zinc-blende cadmium sulfide (space group F-43m, #216), +2.4% [111] uniaxial strain, lateral dimensions fixed; PBEsol (remark: doubtful); mean electronic relative permittivity 6.489; long-wavelength refractive index (mean over directions) 2.547 [experiment: unstrained CdS (hawleyite, F-43m): refractive index = 2.5 (at 589 nm); unstrained CdS (zincblende, F-43m): electronic permittivity = 5.27]
HfNi<sub>6</sub>Al (space group P-6m2, #187); HSE12; density of states within about 0.2 eV of the Fermi level 0.178 states/eV per atom
B<sub>3</sub>As<sub>2</sub>Sb (space group Imm2, #44), (010) plane strained biaxially by -2.4%; r²SCAN; longest distance from B to its first shell of neighbours 2.258 Å; strain normal to the (010) plane 0.805 %
Hf<sub>2</sub>Pt<sub>2</sub>ZnHg (space group C2/m, #12), (001) plane strained biaxially by +1.6%; LDA; volume 17.2 Å³ per atom
Ba<sub>2</sub>ScBiO<sub>6</sub> (space group Fm-3m, #225); revM06; calculated smallest direct gap 5.608 eV
LaCuO<sub>3</sub> (space group R-3c, #167), +1.2% [11-20] uniaxial strain; HSE06 (remark: doubtful: it relaxed to a cell whose proportions differ from the given one's by over 8%); calculated smallest direct gap 0.777 eV; energy relative to the unstrained cell -41.06 meV/atom; uniaxial stress, positive in tension -2.371 GPa
AlInS<sub>3</sub> (space group Cc, #9); PBEsol; highest zone-centre vibration of the computed cell 497.7 cm⁻¹; energy of mixing from In2S3 and Al2S3 in the I41md structure -5.502 meV/atom
zinc-blende cadmium telluride, +1.6% [110] uniaxial strain; MS2; volume 34.7 Å³ per atom [experiment: unstrained CdTe (F-43m): volume = 34.01 Å³/atom (diffraction)]
In<sub>2</sub>GaTe<sub>2</sub>Se (space group P-3m1, #164), (11-20) plane strained biaxially by +3%; optPBE-vdW (remark: doubtful); density of states within about 0.2 eV of the Fermi level 0.479 states/eV per atom
Sn2PtS4Se2 (space group C2/m); r2SCAN+D3(BJ); energy of formation -0.55 eV per atom
Nb<sub>2</sub>SnS<sub>2</sub>Se<sub>4</sub> (space group P3m1, #156); r2SCAN+D3(BJ); energy of formation -0.82 eV per atom
TiNbMoSi (space group P4mm, #99); PBEsol; volume 15.3 Å³ per atom